- Zn4OF6 [P42/nmc]: r²SCAN mean atoms-in-molecules (AIM) charge on Zn 1.48 e, mean atoms-in-molecules (AIM) charge on O -1.25 e, mean atoms-in-molecules (AIM) charge on F -0.78 e
- Rb2LaPrO4 [P2/m]: r2SCAN shifted to the HSE06 gap long-wavelength refractive index 1.85, high-frequency dielectric constant ε∞ 3.43, refractive index at a wavelength of 589 nm 1.89, long-wavelength birefringence 0.084, double refraction for 589 nm light 0.092, reciprocal dispersive power 35
- zircon-type HoPO4: r²SCAN shear modulus G 70.5 GPa, Young's modulus E 184 GPa, ν 0.31, mass per unit volume 6.12 g/cc, bulk modulus 155 GPa, AU 3.0; vs lab value: Young's modulus = 170 GPa (polycrystal, 98% dense), Poisson's ratio = 0.299 (polycrystal, 98% dense), bulk modulus = 152 GPa (zircon, single crystal, 300 K, high-pressure single-crystal XRD)
- C18H22CuN4O8S2 [P-1]: r2SCAN+rVV10 shifted to the HSE06 gap calculated offset of the absorption onset above the band gap 1.21 eV, optical absorption edge at 10 μm⁻¹ (direct transitions only) 4.48 eV, α_dir(589 nm) 0.00 per μm, ideal solar cell efficiency for a 0.5 μm thick absorber with direct absorption only 1.5 %
- SnCdNa2O4 [P2/m]: r²SCAN calculated band gap 1.84 eV
- VTaGe [Pnma]: r²SCAN imaginary dielectric function ε2 (interband only) at 0.5 eV 74, imaginary dielectric function ε2 (interband only) at 0.75 eV 52, imaginary dielectric function ε2 (interband only) at 1 eV 38, imaginary dielectric function ε2 (interband only) at 1.25 eV 32, imaginary dielectric function ε2 (interband only) at 1.5 eV 29, imaginary dielectric function ε2 (interband only) at 2 eV 20
- IrFe3Hf4 [Pmmm]: r²SCAN C11 284 GPa, C12 123 GPa, C13 115 GPa, C22 268 GPa, C23 127 GPa, C33 264 GPa
- C6H7N3O2 [P21/c]: r2SCAN+rVV10 cell volume per atom 8.8 Å3/atom; vs lab value: volume = 9.12 Å³/atom (200 K, diffraction)
- Co2DyB2 [I4/mmm]: r²SCAN real part of the dielectric function at 633 nm 2.9, imaginary relative permittivity (2nk) at 633 nm 16
- Bi2MnF12 [P1]: r2SCAN+U hole mass mh at 27 degrees from [1−1−1] 9.3 m_0, effective mass of holes in the [01−1] direction 14 m_0
- ZrW5Mo6 [Immm]: r²SCAN bandwidth of hyperbolic dispersion 0.00 eV, mean interband ε″ (800–2500 nm) 36
- BaAg2In2 [C2/c]: r²SCAN unscreened free-carrier plasma energy ħω_p 3.73 eV, lowest of the three principal unscreened plasma energies 3.51 eV, position of the lowest plasmon resonance 8.99 eV, plasmonic quality factor −ε1/ε2 at 633 nm 0.61, solar energy absorption of an opaque layer 36 %, fraction of daylight transmitted by a 10-nm-thick film 35 %
- Pu2UTl3Te6 [C2/m]: r2SCAN+rVV10 calculated band gap 0.07 eV
- ScGaTe3 [Pnma]: r2SCAN+rVV10 zz component of the Sc electric-field-gradient tensor in its principal axis system 1.05 ×10²¹ V/m², Sc-site field-gradient asymmetry parameter 0.97, modulus of the scandium nuclear quadrupole coupling e²Qq/h 5.57 MHz, highest Sc NQR frequency 1.07 MHz, zz component of the Ga electric-field-gradient tensor in its principal axis system -2.02 ×10²¹ V/m², Ga-site field-gradient asymmetry parameter 0.01
- TaK5O4Cl2 [Amm2]: r²SCAN r²SCAN bandgap excluding SOC 4.50 eV
- Ge3PO4F3 [P1]: r2SCAN shifted to the HSE06 gap long-wavelength refractive index 1.71, high-frequency dielectric constant ε∞ 2.93, refractive index at a wavelength of 589 nm 1.75, long-wavelength birefringence 0.032, double refraction for 589 nm light 0.038, reciprocal dispersive power 31